Simulation summary

cubic silver tantalate, using the KTaO3 cell parameters by r²SCAN → calculated band gap E_g 2.3 eV
barium iron tantalate in P4/mmm, +2.4% [100] uniaxial strain by GGA-PBE (remark: not the ground state) → calculated band gap E_g 0.0 eV
alpha-silver(II) fluoride by LAK → calculated band gap E_g 0.0 eV; vs experiment: band gap 2.2 eV (alpha-AgF2, ceramic, spectroscopic ellipsometry)
HZO in P2_1/c by HSE06@PBE → calculated band gap E_g 5.7 eV
CdHgZn2Se4 in P3m1, +1% biaxial strain in the (11-20) plane by RPBE → calculated band gap E_g 0.2 eV
wurtzite cadmium sulfide by PBE0 → calculated band gap E_g 2.9 eV; vs experiment: band gap 2.4 eV (greenockite)
Sn3GeO4 in Cm, 2 GPa by rev-vdW-DF2 → calculated band gap E_g 1.2 eV
PbSnCl4, two-dimensional (2D) nanosheet, uniaxial strain of +1% parallel to the shortest primitive vector by PW91 → calculated band gap E_g 2.5 eV
TiSi2O6 in C2 by HSE03 → calculated band gap E_g 5.8 eV
zinc-blende aluminum phosphide in F-43m by GW (G0W0 from PBE) → calculated band gap E_g 2.4 eV; vs experiment: band gap 2.45 eV (zincblende, 298 K, indirect)
In3GaO6 in R3 by HSE06@PBE → calculated band gap E_g 2.9 eV
PtIrSi2 in Pmn2_1, (001) biaxial strain, ε = -1% by LDA → calculated band gap E_g 0.0 eV
Pb2FeTaO6 in Fm-3m, spins ferromagnetic by revTPSS → calculated band gap E_g 0.5 eV
SiGeO4 in Cmmm by GW (G0W0 from PBEsol) → calculated band gap E_g 5.6 eV
GeY2Sb2Te7 in P3m1, (0001) biaxial strain, ε = +1.5% by GLLB-SC → calculated band gap E_g 0.8 eV
Si6CGe5 in P3m1, +1.6% biaxial strain in the (0001) plane by GFN1-xTB (tight binding) → calculated band gap E_g 0.0 eV
Ag2H2PCl in Pm, (100) biaxial strain, ε = -0.5% by PBE+D3 → calculated band gap E_g 0.9 eV
AlNbP2I2 in P2/m by LDA → calculated band gap E_g 0.0 eV
Mo3Nb2Cr3N8 in Pm by GGA-PBEsol (remark: not the ground state) → calculated band gap E_g 0.0 eV
HfZr2Ti3N6 in Cm, +3% biaxial strain in the (001) plane, other dimensions held by r²SCAN → calculated band gap E_g 0.0 eV
Cu5NiSn2 in Pmm2, +1.2% [001] uniaxial strain by LDA → calculated band gap E_g 0.0 eV
anatase hafnium oxide in I4_1/amd by GGA-PBEsol → calculated band gap E_g 4.4 eV; vs experiment: HfO2 (phase not stated): band gap 5.5 eV (approximate)
MgGe2HfO5 in P3m1 by HSEsol → calculated band gap E_g 1.8 eV
Pb5SnS3Se3 in Cm by GGA-PBE → calculated band gap E_g 0.4 eV
InGaNAs in R3m, +3% strain along the [11-20] axis, no transverse cell relaxation by GGA-PBEsol → calculated band gap E_g 0.0 eV
HfSnS2Se2, two-dimensional (2D) nanosheet, +0.8% in-plane biaxial strain by PW91 → calculated band gap E_g 0.0 eV
WPt3 in I4/mmm, -2.25% biaxial strain in the (001) plane, other dimensions held by GGA-PBE → calculated band gap E_g 0.0 eV
WMoS4, sheet by HSE06@PBE → calculated band gap E_g 2.3 eV
K2ScBO4 in F-43m by GGA-PBEsol → calculated band gap E_g 2.9 eV
CoNi4Si10 in I4/m, 5 GPa by LDA → calculated band gap E_g 0.0 eV
In3BP2As2 in Pm by GGA-PBEsol → calculated band gap E_g 0.0 eV
tetragonal rutile tin dioxide by GW (G0W0 from PBE) → calculated band gap E_g 2.0 eV; vs experiment: band gap 3.8 eV (rutile, powder, UV-vis-NIR diffuse reflectance)